DFT results

Calculations on Zn8Te7Se (space group F-43m) with r2SCAN+rVV10 yield a volume per atom of 27 Å^3/atom.
With r²SCAN, we obtain for rhombohedral Ho6RuO12 (space group R-3, #148) a volume per atom of 13 Å^3/atom.
With r2SCAN+rVV10, we obtain for tetragonal In2SiTe (space group I-42d, #122) a volume per atom of 31 Å^3/atom.
Calculations on hexagonal NbCrSi (space group P-62m, #189) with GGA-PBEsol yield a volume per atom of 14 Å^3/atom.
With HSE, we obtain for NdSiBO5 (space group P31) a volume per atom of 11 Å^3/atom.
Calculations on Cd(NH2)I (space group Pmma) with r2SCAN+D4 yield a volume per atom of 19 Å^3/atom.
As measured, K2S5 (P212121) has a volume of 26.66 Å³/atom (diffraction). Calculations on K2S5 (space group P212121) with r2SCAN+rVV10 yield a volume per atom of 25 Å^3/atom.
Calculations on orthorhombic Mg3V2O8 (space group Cmce, #64) with r²SCAN yield a volume per atom of 11 Å^3/atom.
With r²SCAN, we obtain for cubic TaV4Tc3 (space group Im-3m, #229) a volume per atom of 14 Å^3/atom.
When CdSe (P63mc) is measured, the volume is 28.05 Å³/atom (diffraction). With r²SCAN, we obtain for hexagonal CdSe a volume per atom of 29 Å^3/atom.
With r2SCAN+rVV10, we obtain for orthorhombic CdSnAsP (space group I212121, #24) a volume per atom of 27 Å^3/atom.
With r2SCAN+rVV10, we obtain for wolframite-type ScNbO4 a volume per atom of 12 Å^3/atom.
With r²SCAN, we obtain for tetradymite-type Hf2PTe2 (space group R-3m) a volume per atom of 26 Å^3/atom.
Calculations on NbPt5 (space group Cmmm) with r²SCAN yield a volume per atom of 16 Å^3/atom.
Calculations on trigonal SnBi4Po7 (space group P-3m1, #164) with optB86b-vdW yield a volume per atom of 36 Å^3/atom.
In the lab, CdP4 (P21/c) shows a volume of 20.67 Å³/atom (diffraction). Calculations on monoclinic CdP4 (space group P21/c, #14) with r²SCAN yield a volume per atom of 21 Å^3/atom.